Calculated properties

At the HSE06+D3 level, AgGaP2S6 (C2) shows a calculated band gap E_g of 2.14 eV. According to hybrid DFT (HSE06), Cs2GeF2Cl4 (I4/mmm) has a calculated band gap E_g of 4.76 eV. At the DFT (r2SCAN) level, tetragonal ScLaP (I4/mmm) shows a calculated band gap E_g of 0.00 eV. According to HISS, a (110) surface slab of In₄ZnCa (≈13-Å-thick layer with the outermost Ca substituted by Li, indices in the ordered crystal's lattice basis) has a calculated band gap E_g of 0.00 eV. At the hybrid DFT (HSE06) level, a (100) film of SrPtAuSn2 (about 9 Å thick (on the ordered crystal's own axes), with Pb for the outermost Sn) shows a calculated band gap E_g of 0.00 eV. At the DFT (r2SCAN) level, monoclinic InAgSTe(010) (Cc) (13.0-Å-thick slab) shows a calculated band gap E_g of 1.31 eV. According to DFT (LDA), orthorhombic CuLaSrS₃ (Cmcm) has a calculated band gap E_g of 1.37 eV. Experimentally, CuLaSrS3 (alloy, Pnma) has a band gap of 1.86 eV (diffuse reflectance). At the hybrid DFT (HSE06) level, tetragonal Ga₂SbBi (I4̄2d) shows a calculated band gap E_g of 0.00 eV.